DFT results

1. tetragonal YMnFeSi₂ (I-4m2), (100) face, d_slab = 7.7 Å: PBEsol+DMFT largest lasting moment of a d shell in the paramagnet 2.998 μB, largest instantaneous moment of a d shell 3.246 μB
2. hexagonal ZrAuGa (P6₃mc), (11-20) face, d_slab = 4.4 Å: AM05 (remark: doubtful) density of states within about 0.2 eV of the Fermi level 0.920 states/eV per atom
3. monoclinic ThPo₂Br₂ (C2/m), (001) face, d_slab = 13.5 Å: PBEsol mean distance to the nearest neighbour 2.950 Å, distance between the film's outermost nuclei 11.44 Å, shortest distance between two atoms 2.880 Å
4. Ta5C2N3 (Cm), neutral C vacancy (site 1 of 2), 30-atom cell: r2SCAN+SOC density of states within about 0.4 eV of the Fermi level 0.403 states/eV per atom
5. Al2PAs (I-42d): PBEsol hole mass (harmonic mean over directions) 0.289 m_e, shear modulus (Hill average) 42.51 GPa, Young's modulus (Hill average) 108.2 GPa, elastic constant C11 117.6 GPa, elastic constant C12 60.19 GPa, elastic constant C13 60.39 GPa
6. Rb2RuCl4Br2 (I4/mmm), (100) surface, 14.2 Å film: LDA density of states within about 0.2 eV of the Fermi level 0.703 states/eV per atom, spin polarisation near the Fermi level -99.66 %, largest spin moment on one atom 1.361 μB
7. tetragonal CaLa₂O₂ (I4/mmm), (100) face, d_slab = 8.2 Å: HSE12 work function 2.46 eV
8. Pt2Au2Cu3 (P-1), neutral Pt-on-Au antisite, 28-atom cell, from the pure elements: PBEsol formation energy -0.14 eV
9. rhombohedral Ba₂Au₃ (R-3m), (11-20) face, d_slab = 11.9 Å: WC (remark: doubtful: it includes the strain energy of another functional's geometry) surface energy 0.70 J/m²
10. trigonal Cu₂Al₃ (P-3m1), Zn_{Cu}, 1 in every 12 substituted: SevenNet-l3i5 (machine-learned potential) substitution energy 0.77 eV
11. monoclinic Sc₂Zr₃Ni₂ (C2/m): r2SCAN volume 19.8 Å³ per atom
12. monoclinic PbSnSeTe (P2/m), neutral Te_{Sn}, cell size N_atoms = 32: WC calculated gap between filled and empty levels 0.000 eV
13. monoclinic Cs₂UO₂Cl₄ (C2/m), N_{O}, 12.5% N-doped: r2SCAN (remark: doubtful: differences from other cells or methods may come from unequal k-meshes, smearings or other settings) largest spin moment on one atom 0.414 μB
14. chalcopyrite CuGaSe₂, Zn_{Cu}, 1 in every 10 substituted: HSE06 calculated widest gap near the Fermi level 1.204 eV, calculated gap between filled and empty levels 0.000 eV; vs experiment: undoped CuGaSe2 (I-42d): band gap = 1.7 eV (experimental value quoted from Samanta)
15. tetragonal Hf₅Si₄ (P4₁2₁2): PET-OMat-S (machine-learned potential) formation energy -0.79 eV per atom
16. rhombohedral CoPdNi₃ (R3m), (11-20) face, d_slab = 7.6 Å: PBEsol magnetic moment 0.84 μB per atom
17. monoclinic PdPtAs₄ (P2₁/c): optB88-vdW calculated band gap 0.00 eV
18. CaPd4Sn2 (I4/mcm), (101) surface, 14.5 Å film: HSE06 calculated band gap 0.00 eV
19. Ge9C (Cm), neutral H interstitial, 30-atom cell, Ge-rich: r2SCAN formation energy -0.68 eV
20. monoclinic AuBiOSe (P2₁), As_{Se} (site 1 of 2), 1 in every 8 substituted: PBEsol lattice constant a 5.630 Å, lattice constant b 5.679 Å, lattice constant c 10.40 Å, mean distance from the doped site to its 2 nearest neighbours 2.481 Å, change in volume per atom -0.089 %
21. orthorhombic WAlO₄ (Cmmm), (100) face, d_slab = 6.3 Å: HSE06 density of states within about 0.2 eV of the Fermi level 0.087 states/eV per atom
22. hexagonal Ti₆Bi₂P (P-62m), (10-10) face, d_slab = 12.5 Å: HSEsol+SOC density of states within about 0.2 eV of the Fermi level 0.457 states/eV per atom
23. orthorhombic Mo₆Ag (Fmmm), (010) face, d_slab = 10.9 Å: PBEsol surface energy 2.70 J/m²
24. tetragonal In₂GaAlTe₄ (I-42m): PBEsol (remark: without LO-TO splitting) highest zone-center phonon 303 cm⁻¹